Compound	Symmetry	System	experimental value	Theory	Remark	Result
Ga$_{0.75}$Sc$_{0.25}$N:B (8.33 cat%), layered hexagonal structure with the layers fixed flat	-	zero pressure, one Ga$_{32}$Sc$_{12}$B$_{4}$N$_{48}$ SQS	-	DFT-PBEsol	not checked against measurements	lattice constant a 3.336 Å; lattice constant c 4.724 Å
layered hexagonal (held flat) GaN with Li on 12.5% of the cation sites and Nb on 12.5% of the cation sites	-	stress-free, one quasi-random Ga36Li6Nb6N48 cell	-	DFT (r2SCAN)	not checked against measurements	lattice constant a 3.351 Å; lattice constant c 4.685 Å
AlN:Y (16.7 cat%), layered hexagonal structure with the layers fixed flat	-	epitaxially strained to the (0001) plane of the wurtzite phase at -1% biaxial strain, single Al$_{40}$Y$_{8}$N$_{48}$ SQS	-	DFT (r2SCAN)	not checked against measurements	lattice constant a 3.196 Å; lattice constant c 4.795 Å
ScAg4	I4/m	-	a = 6.574, c = 4.069 Å (diffraction)	DFT (r2SCAN)	-	lattice constant a 6.604 Å; lattice constant c 4.069 Å
polar orthorhombic ZrO$_{2}$ (space group Pca2_1) with 3.12% of the cations replaced by Sc and 3.12% by V	-	zero pressure, one Zr$_{30}$ScVO$_{64}$ SQS	-	DFT-PBEsol	not checked against measurements	lattice constant a 5.265 Å; lattice constant b 5.040 Å; lattice constant c 5.065 Å
delta-TaN	Fm-3m	-	a = 4.336 Å (δ, NaCl type, 298 K)	DFT-PBEsol	the lattice has imaginary phonons at 295 K in one or more functionals	lattice constant a 4.3757 Å
gallium-I	-	cell edges ordered a < c < b	a = 4.52 Å (A11, 293 K, on the paper's own axes)	DFT-PBEsol	-	lattice constant a 4.479 Å; lattice constant b 7.594 Å; lattice constant c 4.486 Å
(11$\bar{2}$0)-oriented 180° domain wall in Al$_{0.750}$Sc$_{0.250}$N with the wurtzite structure	-	armchair polarity-inversion boundary, single sample of random alloy occupancy over 240 sites	-	r²SCAN+rVV10	-	lattice constant a (of a single domain) 3.217 Å; lattice constant c (of a single domain) 5.016 Å
Gd-substituted wurtzite AlN (8.33% cation-site substitution)	-	(0001) film, ε$_{xx}$ = ε$_{yy}$ = -2%, single SQS cell (Al$_{44}$Gd$_{4}$N$_{48}$)	-	r²SCAN+rVV10	not checked against measurements	lattice constant a 3.105 Å; lattice constant c 5.103 Å
perovskite SrZrO3	-	(001) film at -3% biaxial strain, space group P21/m, pseudocubic axes a ≤ b	-	r²SCAN+rVV10	not checked against measurements	lattice constant a 3.977 Å; lattice constant b 3.977 Å; lattice constant c 4.205 Å; volume per formula unit 66.51 Å³; mean bond angle at the anions that join octahedra 154.9 degrees
wurtzite ZnO with Si on 4.17% of the cation sites and compensating vacancies on 4.17% of the cation sites	-	stress-free, one quasi-random Zn44Si2O48 cell	-	r²SCAN+rVV10	not checked against measurements	lattice constant a 3.214 Å; lattice constant c 5.177 Å
hexagonal niobium diboride	-	-	a = 3.086 Å (hexagonal)	RPBE	-	lattice constant a 3.124 Å; lattice constant c 3.342 Å